Simulation summary

Q: What does r2SCAN meta-GGA give for B2 cobalt monoaluminide (+1% (001) biaxial strain) (remark: without LO-TO splitting)?
A: The highest zone-center phonon frequency is 342 cm⁻¹.

Q: What does PW91 give for InC in P63/mmc, #194 (remark: without LO-TO splitting)?
A: The highest zone-center phonon frequency is 468 cm⁻¹.

Task: estimate the SevenNet-0 (machine-learned potential) result for CoNiSi4 in P4/mmm, #123 (-1.5% (001) biaxial strain) (remark: without LO-TO splitting).
Answer: highest zone-center phonon frequency 358 cm⁻¹

Q: What does PET-OMat-S+D3(BJ) (machine-learned potential) give for hexagonal lanthanum(III) oxide (-1.5% (0001) biaxial strain) (remark: without LO-TO splitting)?
A: The highest zone-center phonon frequency is 442 cm⁻¹.
Experimentally, unstrained La2O3 (P-3m1) has a highest zone-centre phonon of 408 cm⁻¹ (single crystal, Raman spectroscopy).

Q: What does MACE-MPA-0 (machine-learned potential) give for RuW2NbO8 in Cmmm, #65 (remark: doubtful: it relaxed to a cell whose proportions differ from the given one's by over 8%; without LO-TO splitting)?
A: The highest zone-center phonon frequency is 649 cm⁻¹.

Q: What does optB88-vdW give for tausonite (strontium titanium oxide) (remark: without LO-TO splitting)?
A: The highest zone-center phonon frequency is 530 cm⁻¹.
Experiment gives it a highest zone-centre phonon of 546.1 cm⁻¹ (cubic perovskite, single crystal, 300 K, FTIR reflectivity).

Q: What does MACE-MPA-0 (machine-learned potential) give for In3PAsSb in Cm (remark: without LO-TO splitting)?
A: The highest zone-center phonon frequency is 299 cm⁻¹.

Q: What does SevenNet-l3i5 (machine-learned potential) give for MgTiGeO5 in Amm2, #38 (remark: without LO-TO splitting)?
A: The highest zone-center phonon frequency is 763 cm⁻¹.

Q: What does DFT (PBE) give for LuTaO4 in P-4m2 (remark: without LO-TO splitting)?
A: The highest zone-center phonon frequency is 638 cm⁻¹.

Task: estimate the r2SCAN+D3(BJ)-ATM result for rock-salt potassium fluoride (remark: without LO-TO splitting).
Answer: highest zone-center phonon frequency 201 cm⁻¹
In experiments on KF (Fm-3m), the highest zone-centre phonon is 185.8 cm⁻¹.

Task: estimate the rev-vdW-DF2 result for zinc tin trioxide in R3m, #160 (-1.2% (0001) biaxial strain) (remark: without LO-TO splitting).
Answer: highest zone-center phonon frequency 550 cm⁻¹

Q: What does DFT (PBEsol) give for MgGeN2 in R3m (remark: without LO-TO splitting)?
A: The highest zone-center phonon frequency is 820 cm⁻¹.

Task: estimate the MACE-MPA-0 (machine-learned potential) result for CrMnO4 in P21/m, #11 (remark: without LO-TO splitting).
Answer: highest zone-center phonon frequency 558 cm⁻¹

Task: estimate the PET-OMat-S (machine-learned potential) result for Co3NiPt4 in Im-3m, #229 (remark: without LO-TO splitting).
Answer: highest zone-center phonon frequency 222 cm⁻¹

Task: estimate the DFT-LDA result for anyuiite (Pb2Au) (remark: without LO-TO splitting).
Answer: highest zone-center phonon frequency 141 cm⁻¹

Task: estimate the DFT-LDA result for Ag3In in P-3m1, #164 (-1.2% (0001) biaxial strain) (remark: without LO-TO splitting).
Answer: highest zone-center phonon frequency 193 cm⁻¹

Task: estimate the PET-OMat-S (machine-learned potential) result for Sc5In2N7 in I4/mmm, #139 (remark: without LO-TO splitting).
Answer: highest zone-center phonon frequency 611 cm⁻¹

Task: estimate the DFT (PBEsol) result for VMn2Hf in Fm-3m, #225 (remark: without LO-TO splitting).
Answer: highest zone-center phonon frequency 249 cm⁻¹

Q: What does PET-OMat-S (machine-learned potential) give for HfZr2NbO8 in I-42m (remark: without LO-TO splitting)?
A: The highest zone-center phonon frequency is 662 cm⁻¹.

Task: estimate the MACE-MPA-0+D3(BJ) (machine-learned potential) result for HfSeTe in P2/m, #10 (ε = +2.4% along [100], all other strain components zero) (remark: without LO-TO splitting).
Answer: highest zone-center phonon frequency 191 cm⁻¹

Task: estimate the SevenNet-l3i5 (machine-learned potential) result for PtPd3SiGe3 in Pm, #6 (remark: without LO-TO splitting).
Answer: highest zone-center phonon frequency 310 cm⁻¹

Q: What does BLYP give for titanium orthosilicate in F-43m, #216 (remark: without LO-TO splitting)?
A: The highest zone-center phonon frequency is 1037 cm⁻¹.

Task: estimate the PET-OMAD-S (machine-learned potential) result for In3Ga2NSb4 in R3m, #160 (remark: without LO-TO splitting).
Answer: highest zone-center phonon frequency 566 cm⁻¹

Q: What does DFT (PBE) give for ditantalum silicide in Fm-3m, #225 (remark: without LO-TO splitting)?
A: The highest zone-center phonon frequency is 355 cm⁻¹.